{"formula": "ordered Sn₀.₁Si₀.₄Ge₀.₅", "sg": "R3m", "xc": "DFT (PBE)", "remark": "doubtful: it includes the strain energy of another functional's geometry", "formation energy [eV per atom]": 0.08}
{"formula": "NiCo₅Fe₂", "sg": "P4/mmm", "case": "uniaxial strain ε = -2% along [001]", "xc": "DFT (PBEsol)", "volume [Å³ per atom]": 10.5}
{"formula": "InBN₂", "sg": "R3m", "xc": "HSE06@PBE", "computed smallest direct gap [eV]": 1.797}
{"formula": "Ga₄InP₂Sb₃", "sg": "R3m", "xc": "DFT (PBEsol)", "formation energy [eV per atom]": -0.15}
{"formula": "ZnMg₂O₃", "sg": "P6̄m2", "case": "ε_biax = +1% in the (0001) plane", "xc": "PET-OMAD-S (machine-learned potential)", "energy relative to the unstrained cell [meV/atom]": 1.577, "mean in-plane stress, positive in tension [GPa]": 2.239}
{"formula": "MoWS₂Se₂", "case": "2D form", "xc": "HSE06@PBE", "computed smallest direct gap [eV]": 2.106}
{"formula": "rutile cobalt(II) fluoride", "case": "ε_biax = -0.8% in the (001) plane", "xc": "SevenNet-l3i5 (machine-learned potential)", "energy relative to the unstrained cell [meV/atom]": 0.606, "mean in-plane stress, positive in tension [GPa]": -1.009}
{"formula": "VNbTaN₃", "sg": "P6̄m2", "case": "P6̄m2-type order, 14% pairs of dissimilar atoms", "xc": "DFT (r2SCAN)", "density of states within about 0.4 eV of the Fermi level [states/eV per atom]": 0.118}
{"formula": "ordered In₀.₅Ga₀.₅N", "sg": "P3m1", "case": "uniaxial strain ε = -1.2% along [0001]", "xc": "HSE06@PBE", "computed smallest direct gap [eV]": 1.422, "expt.": "In0.5Ga0.5N (alloy, wurtzite, P63mc): band gap 1.75 eV (film, 295 K, optical absorption)"}
{"formula": "MoW₃TeSe₇", "sg": "Pm", "case": "ε_biax = -3% in the (001) plane", "xc": "PBE+D3(BJ)", "lattice constant a [Å]": 5.800, "lattice constant b [Å]": 3.200, "lattice constant c [Å]": 13.13, "density [g/cm³]": 9.052, "mean distance to the nearest neighbour [Å]": 2.545, "shortest distance from Se to its first shell of neighbours [Å]": 2.498}
{"formula": "Be₂KBO₃F₂", "sg": "R32", "case": "under an applied pressure of 5 GPa", "xc": "LAK", "volume [Å³ per atom]": 9.8, "expt.": "Be2KBO3F2 (R-3c) at ambient pressure: volume 11.75 Å³/atom (291 K, diffraction)"}
{"formula": "MoSSe", "sg": "P6₃mc", "xc": "PBE+D3(BJ)", "density [g/cm³]": 6.234, "mean distance to the nearest neighbour [Å]": 2.443, "lattice constant a [Å]": 3.210, "lattice constant c [Å]": 12.35, "mean distance from the Mo site to its 6 nearest neighbours [Å]": 2.463}